Computed values

[r²SCAN] PbCa2SrTe4 (space group P2/m): Voigt–Reuss–Hill shear modulus = 23.86 GPa, polycrystalline Young's modulus (Hill) = 59.47 GPa, isotropic Poisson ratio (VRH) = 0.246, polycrystalline longitudinal elastic wave velocity v_l = 3.653 km/s, speed of sound (shear waves, polycrystal) = 2.119 km/s
[GGA-PBEsol] D019 Fe3Sn (space group P63/mmc): near-Fermi-level density of states (DOS, window half-width ≈ 0.2 eV) = 0.646 states/eV per atom, spin polarization near E_F = -8.24 %, largest local magnetic moment (spin contribution) = 2.212 μB; vs experiment: ordered moment 2.27 μB (single crystal, for Fe, 2 K, SQUID saturation magnetisation per Fe)
[r²SCAN] NiRb2F5 (space group P4/mmm), magnetic moments reversed on every other (110) plane: crystallographic density D_x = 3.762 g cm⁻³, mean NN distance = 2.122 Å
[LAK] Pb2OSe (space group P4/nmm) (remark: doubtful): conduction-band effective mass = 0.26 m0
[GGA-PBEsol] In8Co (space group P-62m), ε_biax = +1.5% in the (0001) plane, all other strains zero (remark: doubtful): total energy per atom referenced to zero strain = 3.763 meV/atom
[PET-OMat-S (machine-learned potential)] SnAuCo2 (space group P4/mmm): average volume per atom = 14.7 Å³/atom
[r²SCAN+rVV10] MgPb4Se3Te2 (space group R-3m): orientationally averaged effective hole mass (harmonic average) = 0.160 m0
[GGA-PBEsol] PbRbP (space group P63mc), fixed RbPbAs cell: conduction-band effective mass = 0.33 m0
[MACE-MPA-0 (machine-learned potential)] RuFeCe2Si2 (space group P-4m2): ΔE_f = -0.65 eV atom⁻¹
[vdW-DF-C09] PdFeCoNi (space group Pmmm), at 3 GPa (remark: doubtful: the run may have ended in a false, metastable or unconverged electronic or spin state): magnetization M = 0.41 μB/atom; vs experiment: PdFeCoNi (alloy, Fm-3m) at ambient pressure: saturation moment per atom 1.453 μB (50 K, isothermal magnetization)
[r²SCAN] Cu2BeGeS4 (space group Fmm2): theoretical bandgap = 0.71 eV
[GGA-PBEsol] In2ZnZr3 (space group P4/mmm): length of lattice vector a = 3.084 Å, unit cell dimension c = 12.66 Å, crystallographic density D_x = 7.839 g cm⁻³, mean NN distance = 2.978 Å